DFT results

* LuTiN<sub>2</sub> (space group R-3m, no. 166): PBEsol, at 300 K with vibrations V(300 K) from PBEsol including phonons 11.04 Å³ per atom
* Zr<sub>2</sub>RuSi<sub>2</sub> (space group C2/m, no. 12): PBEsol, at 300 K with vibrations V(300 K) from PBEsol including phonons 16.75 Å³ per atom
* Ni<sub>3</sub>Ga<sub>4</sub>Al<sub>3</sub> (space group Im-3m, no. 229): PBEsol, at 300 K with vibrations V(300 K) from PBEsol including phonons 14.49 Å³ per atom
* ScZrGaN (space group P6<sub>3</sub>mc, no. 186): PBEsol, at 300 K with vibrations V(300 K) from PBEsol including phonons 15.74 Å³ per atom
* PaZrTc<sub>2</sub> (space group Fm-3m, no. 225): PBEsol, at 300 K with vibrations V(300 K) from PBEsol including phonons 18.42 Å³ per atom
* SrAg2Si2 (space group I4/mmm): PBEsol, at 300 K with vibrations V(300 K) from PBEsol including phonons 19.84 Å³ per atom; vs lab value: volume 20.11 Å³/atom (diffraction)
* AgZn<sub>3</sub> (space group P6<sub>3</sub>/mmc, no. 194): PBEsol, at 300 K with vibrations V(300 K) from PBEsol including phonons 14.84 Å³ per atom
* Pd<sub>2</sub>Ga<sub>3</sub> (space group P-3m1, no. 164): PBEsol, at 300 K with vibrations V(300 K) from PBEsol including phonons 16.29 Å³ per atom
* BaCa (space group Pm-3m, no. 221): PBEsol, at 300 K with vibrations V(300 K) from PBEsol including phonons 50.46 Å³ per atom
* Lu<sub>3</sub>Pd<sub>3</sub>Bi<sub>2</sub>As (space group P-62m, no. 189): PBEsol, at 300 K with vibrations V(300 K) from PBEsol including phonons 20.96 Å³ per atom
* Ba<sub>2</sub>Pd<sub>3</sub>Ge<sub>5</sub> (space group Ibam, no. 72): PBEsol, at 300 K with vibrations V(300 K) from PBEsol including phonons 20.84 Å³ per atom
* Pr2MgAu4Hg2 (space group R-3m): PBEsol, at 300 K with vibrations V(300 K) from PBEsol including phonons 22.42 Å³ per atom
* PrRe<sub>2</sub>B<sub>2</sub> (space group Fddd, no. 70): PBEsol, at 300 K with vibrations V(300 K) from PBEsol including phonons 15.40 Å³ per atom
* ZrNbSi (space group I4/mmm, no. 139): PBEsol, at 300 K with vibrations V(300 K) from PBEsol including phonons 17.78 Å³ per atom
* Pd<sub>3</sub>Pb<sub>2</sub>Se<sub>2</sub> (space group R-3m, no. 166): PBEsol, at 300 K with vibrations V(300 K) from PBEsol including phonons 21.24 Å³ per atom
* LuNi<sub>2</sub>Pb (space group Fm-3m, no. 225): PBEsol, at 300 K with vibrations V(300 K) from PBEsol including phonons 16.65 Å³ per atom
* LaB<sub>2</sub>C<sub>2</sub> (space group I4/mcm, no. 140): PBEsol, at 300 K with vibrations V(300 K) from PBEsol including phonons 11.44 Å³ per atom; vs lab value: LaB2C2 (P4/mbm): volume 11.55 Å³/atom (diffraction)
* Er<sub>2</sub>NiSn<sub>6</sub> (space group Cmmm, no. 65): PBEsol, at 300 K with vibrations V(300 K) from PBEsol including phonons 23.32 Å³ per atom
* AgCd (space group Pnma, no. 62): PBEsol, at 300 K with vibrations V(300 K) from PBEsol including phonons 18.48 Å³ per atom; vs lab value: AgCd (Pm-3m): volume 18.46 Å³/atom (diffraction)
* TbCd<sub>3</sub> (space group P6<sub>3</sub>/mmc, no. 194): PBEsol, at 300 K with vibrations V(300 K) from PBEsol including phonons 22.77 Å³ per atom; vs lab value: volume 23.12 Å³/atom (diffraction)
* KSm2Hg2Tl (space group P4/mmm): PBEsol, at 300 K with vibrations V(300 K) from PBEsol including phonons 29.37 Å³ per atom
* Pd<sub>2</sub>SbTe (space group P-6m2, no. 187): PBEsol, at 300 K with vibrations V(300 K) from PBEsol including phonons 20.89 Å³ per atom
* Nb<sub>2</sub>BN (space group Cmcm, no. 63): PBEsol, at 300 K with vibrations V(300 K) from PBEsol including phonons 10.94 Å³ per atom
* La<sub>3</sub>MgBi<sub>5</sub> (space group P6<sub>3</sub>/mcm, no. 193): PBEsol, at 300 K with vibrations V(300 K) from PBEsol including phonons 29.99 Å³ per atom
* Mo<sub>2</sub>CuAl<sub>5</sub> (space group P-4m2, no. 115): PBEsol, at 300 K with vibrations V(300 K) from PBEsol including phonons 14.45 Å³ per atom
* LaCuSi (space group P63/mmc): PBEsol, at 300 K with vibrations V(300 K) from PBEsol including phonons 20.93 Å³ per atom; vs lab value: volume 21.41 Å³/atom (diffraction)
* BaTaNbO<sub>6</sub> (space group P-3, no. 147): PBEsol, at 300 K with vibrations V(300 K) from PBEsol including phonons 15.50 Å³ per atom
* TaH2 (space group Fm-3m): PBEsol, at 300 K with vibrations V(300 K) from PBEsol including phonons 7.76 Å³ per atom
* spinel CuHf<sub>2</sub>S<sub>4</sub>: PBEsol, at 300 K with vibrations V(300 K) from PBEsol including phonons 19.23 Å³ per atom
* Ni4H5 (space group R-3m): PBEsol, at 300 K with vibrations V(300 K) from PBEsol including phonons 6.13 Å³ per atom
* BaBi<sub>2</sub> (space group P2<sub>1</sub>/m, no. 11): PBEsol, at 300 K with vibrations V(300 K) from PBEsol including phonons 36.46 Å³ per atom
* CaZrN<sub>2</sub> (space group R-3m, no. 166): PBEsol, at 300 K with vibrations V(300 K) from PBEsol including phonons 13.14 Å³ per atom